Simulation summary

We ran SevenNet-l3i5 (machine-learned potential) on Ir3 Mo4 Pt1 in Fmm2, orthorhombic (remark: without LO-TO splitting) and found that its maximum zone-center phonon frequency (no LO-TO splitting) is 197 1/cm.
We ran LAK on Rb3AuI2 in Immm (remark: doubtful) and found that its me* is 0.76 m_e.
We ran LDA on ordered Hg0.4Zn0.6S in R3m, rhombohedral and found that its elastic Debye temperature θD is 249.9 K.
We ran HSE on Zr5VC6 in P-3m1 (on the lattice of Ta5VC6) and found that its calculated energy band gap is 0.00 eV.
When K2 Pt1 S1 Se1 in C2/c, monoclinic is calculated with r²SCAN, the average volume per atom is 25.7 Å³/atom.
When RhPd3Zn4 in P4/mmm is calculated with r²SCAN, the mean density of states in a window of roughly ±0.2 eV centred on EF is 0.221 states/eV per atom.
We ran PBEsol+D3(BJ)-ATM on Cs1 Rb1 Te1 in P4/nmm, tetragonal (-3% isotropic strain within the (001) plane) (remark: without LO-TO splitting) and found that its maximum zone-center phonon frequency (no LO-TO splitting) is 97 1/cm.
When N3 W1 Zr2 in Immm, orthorhombic is calculated with GGA-PBEsol, the frequency of the lowest Γ-point optical mode (negative values denote imaginary frequencies) is -63.04 1/cm.
We ran GGA-PBEsol on Sr3STe2 in I4/mmm and found that its frequency of the lowest Γ-point optical mode (negative values denote imaginary frequencies) is 43.19 1/cm.
We ran GGA-PBEsol on Ba3 Mo1 O6 in C2/m, monoclinic ((010)-plane biaxial strain: +2%, cell clamped out of plane) and found that its static εr is 49.8.
When VPt3 in Pm-3m (-2% uniaxial strain along [111]) is calculated with r²SCAN (remark: doubtful), the Fermi velocity averaged over the Fermi surface is 2.934 10⁵ m/s.
We ran GGA-PBEsol on Be1 Cd3 Se4 in R3m, rhombohedral and found that its formation energy from the elements is -0.54 eV/atom.
When Al1 Sm2 Zn1 in P4/mmm, tetragonal is calculated with LDA, the mean density of states in a window of roughly ±0.2 eV centred on EF is 5.506 states/eV per atom, the Fermi velocity averaged over the Fermi surface is 0.590 10⁵ m/s, the DOS spin polarization near EF is 89.07 % and the maximum spin magnetic moment on a single atom is 5.638 μB.
When B1 Be1 Zn1 in F-43m, cubic is calculated with HSE, the mean density of states in a window of roughly ±0.2 eV centred on EF is 0.234 states/eV per atom and the Fermi velocity averaged over the Fermi surface is 11.39 10⁵ m/s.
We ran PBEsol+DMFT on Ti3MnFe2 in P4/mmm and found that its largest persistent d-electron local moment in the paramagnet is 0.508 μB, its largest instantaneous d-electron local moment is 1.958 μB and its m*/m_band is 1.453.
We ran PBEsol+SOC on Au1 Ca1 Co1 Ge2 in F222, orthorhombic and found that its mean density of states in a window of roughly ±0.4 eV centred on EF is 0.596 states/eV per atom, its maximum spin magnetic moment on a single atom is 1.130 μB and its maximum on-site orbital magnetic moment (absolute value) is 0.089 μB.
We ran HSE on Mg1 N4 Sc2 Zr1 in I-42m, tetragonal (remark: doubtful) and found that its directionally averaged hole effective mass (harmonic mean) is 1.810 m_e.
We ran r²SCAN on Cd3 Mg3 O8 Zn2 in P4mm, tetragonal and found that its cell length a is 3.158 angstrom, its c is 17.69 angstrom, its theoretical density is 6.296 g/cm^3 and its average nearest-neighbor distance is 2.102 angstrom.
We ran GGA-PBEsol on Bi1 Ga2 Sb5 Sn2 Zn2 in C2, monoclinic and found that its bulk modulus K is 47 GPa.
We ran WC on β-SiC (+1.5% isotropic strain within the (111) plane) and found that its average volume per atom is 10.7 Å³/atom. Experimentally, unstrained SiC (F-43m) has a volume of 10.35 Å³/atom (diffraction).
When WAlS4 in Cmmm (+5.4% shear strain between [100] and [001]) is calculated with optPBE-vdW (remark: without LO-TO splitting), the maximum zone-center phonon frequency (no LO-TO splitting) is 450 1/cm.
When Hf1 S2 Se2 Zr1 in Cm, monoclinic (ε_[010] = +2%, uniaxial) is calculated with HSE06+D3 (remark: without LO-TO splitting), the maximum zone-center phonon frequency (no LO-TO splitting) is 310 1/cm.
When InAlPSb in R3m (-3.6% biaxial strain in the (0001) plane) is calculated with MVS (remark: doubtful: so small a gap may close between the k-points), the calculated energy band gap is 0.03 eV.
When MgGa2SiN4 in I-42m (at 6 GPa) is calculated with r²SCAN+D3(BJ), the frequency of the lowest Γ-point optical mode (negative values denote imaginary frequencies) is 217.6 1/cm, the average ε∞ is 4.689, the n∞ (orientational average) is 2.166 and the linear birefringence (e-ray index minus o-ray index) is 0.017.